Computed values

Compound, Symmetry, System, experimental value, Functional, Remark, Result
PdSe₆Br₂, P1̄, "chlorine at the bromine position, 1 of 6 replaced", -, r2SCAN+D3(BJ)-ATM, -, computed largest gap near EF 0.994 eV; computed HOMO-LUMO energy gap ΔEHL 0.994 eV
Al₃InP₂As₂, R3m, "selenium at the phosphorus position (site 3 of 4), with 25% selenium", -, r²SCAN, -, computed largest gap near EF 0.704 eV; computed HOMO-LUMO energy gap ΔEHL 0.000 eV
Ag2HgO4, I41/a, "neutral O interstitial, 28-atom cell", -, HSE, -, computed largest gap near EF 1.823 eV; computed HOMO-LUMO energy gap ΔEHL 1.823 eV
Ta2NbVO10, Amm2, -, -, HSE, -, computed largest gap near EF 3.480 eV; computed HOMO-LUMO energy gap ΔEHL 3.480 eV
LaTeO₄F, C2/m, "neutral vacancy on the tellurium sublattice, supercell size: 28 atoms", -, r2SCAN+D4, doubtful, computed largest gap near EF 1.188 eV
magnesium scandium tin oxide MgSc₂SnO₆, R3, -, -, MS1, -, computed largest gap near EF 4.433 eV; computed HOMO-LUMO energy gap ΔEHL 4.433 eV
ilmenite-type lithium niobate, R3̄, -, LiNbO3 (R3c): band gap = 4.0 eV (approximate), GW (G0W0@HSE06), -, computed largest gap near EF 6.341 eV; computed HOMO-LUMO energy gap ΔEHL 6.341 eV
strontium aluminum selenide SrAl₂Se₄, Cccm, -, -, HSE, -, computed largest gap near EF 4.071 eV; computed HOMO-LUMO energy gap ΔEHL 4.071 eV
ordered AlAs₀.₇₅Sb₀.₂₅, Cm, -, -, SCAN0, -, computed largest gap near EF 2.613 eV; computed HOMO-LUMO energy gap ΔEHL 2.613 eV
HfSeH₂, R3m, "antimony at the selenium position, 1 of 16 replaced", -, HISS, -, computed largest gap near EF 1.260 eV; computed HOMO-LUMO energy gap ΔEHL 0.000 eV
Pt5S4Se5Te, P3m1, -, -, HSE06+D3(BJ), -, computed largest gap near EF 0.276 eV; computed HOMO-LUMO energy gap ΔEHL 0.276 eV
Al₄Ga₄Se₇S, P3m1, -, -, HSE06+D3(BJ), -, computed largest gap near EF 1.781 eV; computed HOMO-LUMO energy gap ΔEHL 1.781 eV
cesium sodium lead bromide CsNaPb₂Br₆, R3, "neutral interstitial lithium atom, supercell size: 30 atoms", -, DD-PBE0, doubtful, computed largest gap near EF 2.196 eV
Ag₄TeO₄S, P2₁3, "arsenic at the sulfur position, 1 of 4 replaced", -, HSE, doubtful: the cell isn't fully relaxed, computed largest gap near EF 1.230 eV; computed HOMO-LUMO energy gap ΔEHL 0.000 eV
Sb₂Se₂Te, R3̄m, "germanium at the tellurium position, 1 of 7 replaced", -, PBEsol+D3, -, computed largest gap near EF 0.362 eV; computed HOMO-LUMO energy gap ΔEHL 0.000 eV
BaAu2SnS4, I222, -, -, HSE, -, computed largest gap near EF 1.683 eV; computed HOMO-LUMO energy gap ΔEHL 1.683 eV
sodium hydrosulfide, R3m, "tellurium at the sulfur position, 1 of 12 replaced", -, r2SCANh, -, computed largest gap near EF 4.099 eV; computed HOMO-LUMO energy gap ΔEHL 4.099 eV
ordered Sn₀.₃₇₅Si₀.₆₂₅, Pm, -, -, HSE, -, computed largest gap near EF 0.755 eV; computed HOMO-LUMO energy gap ΔEHL 0.755 eV
In₄PAs₂Sb, I4̄2m, -, -, r2SCANh, -, computed largest gap near EF 0.592 eV; computed HOMO-LUMO energy gap ΔEHL 0.592 eV
ilmenite-type ZnTiO3, R-3, "Ir substituting for Ti, 1 in 8", undoped ZnTiO3 (R-3): band gap = 3.06 eV, DD-r2SCANH, -, computed largest gap near EF 2.215 eV; computed HOMO-LUMO energy gap ΔEHL 2.215 eV; total magnetic moment per cell 1 μB; maximum local spin moment 0.602 μB
lithium magnesium manganese fluoride Li₂MgMnF₆, R3, -, -, HSE, -, computed largest gap near EF 5.940 eV; computed HOMO-LUMO energy gap ΔEHL 5.940 eV; maximum local spin moment 4.428 μB
cesium lithium thorium selenide Cs₂Li₂ThSe₄, C2/m, "neutral vacancy on the selenium sublattice (3-fold site), supercell size: 27 atoms", -, HSE, -, computed largest gap near EF 2.075 eV; computed HOMO-LUMO energy gap ΔEHL 0.460 eV; total magnetic moment per cell 0.000 μB; maximum local spin moment 0.044 μB
Ga₃InP₂As₂, R3m, "selenium at the phosphorus position (next to 3 Ga and 1 In), 1 of 8 replaced", -, r²SCAN, -, computed largest gap near EF 0.372 eV; computed HOMO-LUMO energy gap ΔEHL 0.000 eV
orthorhombic perovskite scandium aluminate, -, "rhodium at the scandium position, 1 of 8 replaced", -, DFT-LDA, -, computed largest gap near EF 1.810 eV; computed HOMO-LUMO energy gap ΔEHL 1.810 eV
potassium vanadium chloride KVCl₆, F4̄3m, -, -, HSE, -, computed largest gap near EF 1.840 eV; computed HOMO-LUMO energy gap ΔEHL 1.840 eV
Ag2CdSnSSe3, Cm, -, -, r²SCAN, -, computed largest gap near EF 0.257 eV; computed HOMO-LUMO energy gap ΔEHL 0.257 eV
ordered Mg₀.₆₂₅Zn₀.₃₇₅O, R3̄m, "copper at the magnesium position (site 2 of 3), with 6.67% copper", -, HSE, doubtful: the cell's symmetry or starting geometry may have kept it from a lower structure, computed largest gap near EF 3.340 eV; computed HOMO-LUMO energy gap ΔEHL 3.340 eV
tetragonal WO3, P4/ncc, "Pt substituting for W, 1 in 8", "undoped WO3 (monoclinic, P21/c): band gap = 2.79 eV (powder, sheet-like crystals with predominant {002} facets)", HSE, "doubtful: the cells may differ in a second way, such as a distortion that only some of them made, so their differences needn't come from the stated change", computed largest gap near EF 0.970 eV; computed HOMO-LUMO energy gap ΔEHL 0.970 eV
Cd₂Si₂PAs₃, C2, -, -, AM05, -, computed largest gap near EF 1.042 eV; computed HOMO-LUMO energy gap ΔEHL 1.042 eV
ordered Cd₀.₆₂₅Hg₀.₃₇₅Te, P4̄, "sulfur at the tellurium position (next to 2 Cd and 2 Hg), with 6.25% sulfur", -, HSEsol, -, computed largest gap near EF 0.864 eV; computed HOMO-LUMO energy gap ΔEHL 0.864 eV
indium aluminum fluoride In₂AlF₅, C2/c, -, -, TASK, -, computed largest gap near EF 3.695 eV; computed HOMO-LUMO energy gap ΔEHL 3.695 eV
enargite-type copper selenophosphate, -, "titanium at the phosphorus position, 1 of 4 replaced", "Cu3PSe4 (Pmn21): optical gap = 1.4 eV (at room temperature, by diffuse reflectance, on a powder)", r2SCAN+rVV10, -, computed largest gap near EF 0.483 eV; computed HOMO-LUMO energy gap ΔEHL 0.000 eV